SSiZr (P4/nmm) by r²SCANh => bulk modulus 138 GPa [experimental value: bulk modulus 141 GPa (tetragonal PbFCl-type, high-pressure synchrotron XRD)]
Bi2Ge3O9 (P63/m) by LAK => atomic volume 15.5 A^3/atom [experimental value: volume 14.86 Å³/atom (diffraction)]
pyrochlore-type La2O7Zr2 by r²SCAN0 => lattice parameter a 10.770 Å [experimental value: a = 10.793 Å (298 K)]
B1 FK by revPBE+D3 => bulk modulus 28 GPa [experimental value: bulk modulus 30.5 GPa]
NaOsO3 (sodium osmium oxide) (Pnma) by revPBE (remark: in its own antiferromagnetic order) => magnetization M 0.00 Bohr magnetons per atom
chalcopyrite AgGaSe2 by r²SCAN+D4 => G_iso 16.1 GPa, effective isotropic Young modulus Y 44.4 GPa, orientation-averaged Poisson's ratio 0.376, elastic stiffness constant C11 78.7 GPa, elastic stiffness constant C12 52.1 GPa, elastic stiffness constant C13 52.2 GPa [experimental value: C11 80.1 GPa (inelastic neutron scattering), C12 51.6 GPa (inelastic neutron scattering), C13 52.6 GPa (inelastic neutron scattering)]
calcite (CCaO3) by r²SCAN0 (remark: of the electrons alone, at long wavelengths) => optical index n 1.57, optical anisotropy Δn 0.150 [experimental value: refractive index 1.601 (calcite, single crystal, at 589 nm, mean of the principal indices), size of the birefringence 0.17 (calcite, visible)]
Eu (Im-3m) by optB88-vdW (remark: in its own antiferromagnetic order) => magnetization M 0.00 Bohr magnetons per atom